Calculated properties

MPB, on r²SCAN with the gap of HSE06 run on orthorhombic SrLaInO₄ (space group Pca2₁, orthorhombic) finished: minimum waveguide pitch (two guides, λ = 450 nm) = 829 nm
r²SCAN run on cubic SrPt₆P₂ (space group Pa-3, cubic) finished: shear modulus μ = 53 GPa, tensile modulus = 144 GPa
r²SCAN run on trigonal Ba₃CaIr₂O₉ (space group P-3m1, trigonal) finished: attenuation length at a wavelength of 30.4 nm from time-dependent DFT = 17.0 nm, attenuation length at a wavelength of 58.4 nm from time-dependent DFT = 5.0 nm, TD-DFT reflectivity R at λ = 30.4 nm = 2.07 %, TD-DFT reflectivity R at λ = 58.4 nm = 15.6 %
r²SCAN+U run on orthorhombic MnV₂O₅ (space group Cmcm, orthorhombic) finished: bulk modulus B_0 = 166 GPa
r²SCAN run on Li3Pd2Ga3 (space group R3m) finished: line resistivity at 8 nm linewidth and 300 K (square cross-section, r2SCAN with any spin-orbit coupling correction) = 20.8 μΩ-cm, Drude momentum relaxation time of electrons at 300 K in r2SCAN, with any spin-orbit coupling correction included = 8.4 fs, phonon-limited resistivity at 77 K from the Ziman formula (r2SCAN, including any spin-orbit correction) = 2.16 μΩ-cm, ω_p (r2SCAN + SOC correction, if any) = 6.93 eV, phonon-limited TCR at 300 K (r2SCAN, including any SOC correction) = 0.362 % per K, resistivity along the most resistive direction divided by that along the least resistive (r²SCAN, any spin-orbit correction included) = 1.32
r²SCAN+rVV10 run on Ge4Se3S (space group P-1) finished: bulk modulus B_0 = 29 GPa
r²SCAN run on orthorhombic MgGa₂GeN₄ (space group Pmn2₁, orthorhombic) finished: atomic volume = 11.5 Å^3/atom
r²SCAN run on monoclinic SrGa₂O₄ (space group P2₁/c, monoclinic) finished: atomic volume = 14.3 Å^3/atom; vs experimental value: volume 14.42 Å³/atom (diffraction)
phonons at Γ and the response to a field (r²SCAN+rVV10) run on beta-CdIn₂Se₄ (space group I-4, tetragonal) finished: static dielectric constant used in AMSET = 10.1, effective POP energy = 23 meV
r²SCAN run on monoclinic Ba₃Al₂O₆ (space group P2₁/c, monoclinic), no spin finished: enthalpy of formation = -3.10 eV atom⁻¹; vs experimental value: Ba3Al2O6 (Pa-3): formation enthalpy -3522.5 kJ/mol (298 K)
r²SCAN run on wurtzite CdS finished: shear modulus μ = 17 GPa, tensile modulus = 47 GPa; vs experimental value: shear modulus 15 GPa (hexagonal, polycrystal, 293 K), Young's modulus 45 GPa
r²SCAN+rVV10 run on tetragonal CsI₂F (space group P4/mmm, tetragonal) finished: lowest optical phonon frequency ω_opt(Γ) = -39 cm^-1, highest Γ-point phonon frequency including LO–TO splitting = 285 cm^-1